First-principles data

cubic intermetallic Ba4Cu in Pm-3m, no. 221
functional: HSE06 hybrid DFT
lowest optical phonon frequency at Γ (imaginary shown as negative): 42.21 1/cm

orthorhombic intermetallic CaNiAu in Imma, no. 74
functional: r2SCAN+rVV10
density of electronic states g(E) within roughly 0.2 eV on either side of the Fermi level: 0.453 states/eV per atom

ScCuSnS3 in Ama2
functional: DFT (PBEsol)
lowest optical phonon frequency at Γ (imaginary shown as negative): 35.06 1/cm

orthorhombic strontium gallium telluride (SrGa2Te4) in Cccm, no. 66
functional: DFT (PBEsol)
remark: without LO-TO splitting
ω_max(Γ): 232 1/cm

Mo2Co5Pt in Amm2
functional: r2SCAN meta-GGA
crystal density: 11.64 g/cm3
mean nearest-neighbor separation: 2.504 Å
lattice parameter along the a axis: 4.196 Å
cell parameter along the b axis: 5.234 Å
unit cell dimension c: 8.859 Å
mean bond length at the Co site for 12-fold coordination: 2.577 Å

tetragonal Rb2HfClBr5 in I4mm, no. 107
functional: r2SCAN+D3(BJ)
remark: doubtful
harmonic average of the effective mass of holes over crystal directions: 1.076 m_0

PbLaZnNbO6 in R3
functional: HSE06 hybrid DFT
volume: 13.1 Å^3/atom

rhombohedral barium bismuth selenide (BaBi2Se4) in R-3m, no. 166
functional: r2SCAN+rVV10
m_e*: 0.22 m_0

cubic vanadium magnesium selenide (VMg3Se4) in P-43m, no. 215
functional: r2SCAN meta-GGA
remark: doubtful: the run may have ended in a false, metastable or unconverged electronic or spin state
lowest optical phonon frequency at Γ (imaginary shown as negative): -555.7 1/cm

rhombohedral K3NbSeTe3 in R3m, no. 160
functional: DFT (PBEsol)
remark: doubtful
orientationally averaged electronic relative permittivity ε_r,∞: 5.873
long-wavelength refractive index n_∞ averaged over polarisation directions: 2.423

cubic intermetallic TaIr7 in Fm-3m, no. 225
functional: r2SCAN meta-GGA
volume: 14.5 Å^3/atom

hexagonal cobalt silicide (Co3Si) in P63/mmc, no. 194, -2.4% [0001] uniaxial strain
functional: r2SCAN meta-GGA
lattice parameter along the a axis: 4.922 Å
unit cell dimension c: 3.815 Å
crystal density: 8.502 g/cm3
mean nearest-neighbor separation: 2.378 Å
minimum distance from Co to its nearest neighbors: 2.378 Å
longest center-to-vertex distance in the Co coordination polyhedron: 2.462 Å
experiment: unstrained Co3Si (P63/mmc): a = 4.98, c = 4.07 Å (powder)

trigonal Y3AsTe2 in P-3m1, no. 164, +1.5% (0001) biaxial strain
functional: r2SCAN meta-GGA
density of electronic states g(E) within roughly 0.2 eV on either side of the Fermi level: 0.444 states/eV per atom
total energy per atom referenced to zero strain: 3.994 meV atom⁻¹
⟨σ_∥⟩ (tension positive): 1.481 GPa

hexagonal SiGe in P63mc, no. 186, +0.5% (10-10) biaxial strain
functional: DFT-LDA
volume: 20.7 Å^3/atom

orthorhombic Mg4TeS2Se in Pmm2, no. 25
functional: DFT (PBEsol)
polycrystalline shear wave velocity: 2.272 km/s
Debye temperature from elastic constants: 257.7 K

KHIBr in P63mc
functional: PET-OMat-S+D3(BJ) (machine-learned potential)
highest Gamma-point phonon wavenumber of the calculated cell: 1459 1/cm
energy relative to the composition-weighted average of KHBr2 and KHI2 in their P63/mmc forms: 1.973 meV atom⁻¹

tetragonal tantalum tungsten boride (Ta2WB2) in P4/mbm, no. 127
functional: BEEF-vdW
volume: 12.3 Å^3/atom

cubic intermetallic Ir7Al in Fm-3m, no. 225
functional: DFT (PBEsol)
lowest optical phonon frequency at Γ (imaginary shown as negative): 93.16 1/cm
EPC constant λ: 0.381
conduction-electron mean free path at 300 K: 7.998 nm

orthorhombic MgCdSSe in Pmc21, no. 26
functional: HSE06 hybrid DFT
computed bandgap energy: 2.86 eV

tetragonal intermetallic TiCo2Ni in P4/mmm, no. 123
functional: DFT (PBEsol)
stiffness matrix element C12: 175.2 GPa
stiffness matrix element C13: 172.8 GPa
stiffness matrix element C33: 292.1 GPa
stiffness matrix element C44: 153.8 GPa
maximum site-projected spin moment: 0.904 Bohr magnetons
ν_VRH: 0.286

wurtzite BeO in P63mc, -2% biaxial strain in the (10-10) plane
functional: r2SCAN meta-GGA
lowest optical phonon frequency at Γ (imaginary shown as negative): 340.5 1/cm
orientationally averaged electronic relative permittivity ε_r,∞: 2.943
long-wavelength refractive index n_∞ averaged over polarisation directions: 1.715
experiment: unstrained BeO (P63mc): electronic permittivity = 2.95 (square of refractive index); unstrained BeO (hexagonal, P63mc): refractive index = 1.72 (at 589 nm)

D019 Fe3Ga
functional: HISS
remark: doubtful
volume: 13.3 Å^3/atom
experiment: Fe3Ga (Pm-3m): volume = 12.67 Å³/atom (diffraction)

CuNiCo4 in F-43m
functional: r2SCAN meta-GGA
density of electronic states g(E) within roughly 0.2 eV on either side of the Fermi level: 0.906 states/eV per atom
spin polarization P close to the Fermi level: -70.38 %
maximum site-projected spin moment: 2.006 Bohr magnetons

rhombohedral BaAs2O4 in R-3m, no. 166
functional: HSE06+D3
computed bandgap energy: 3.32 eV